Benchmark for Ba2MnB6O12 (R-3)

Lattice constant c. Calculations give 17.39 Å with PBE+U. Measurements give 16.949 Å (diffraction structure determination).

Volume. Calculations give 11.75 Å³/atom with r²SCAN, 11.78 Å³/atom with r2SCAN+U and 12.29 Å³/atom with PBE+U. Experiment gives 11.78 Å³/atom (diffraction).

Lattice constant a. Calculations give 7.171 Å with PBE+U. Measurements give 7.11 Å (diffraction structure determination).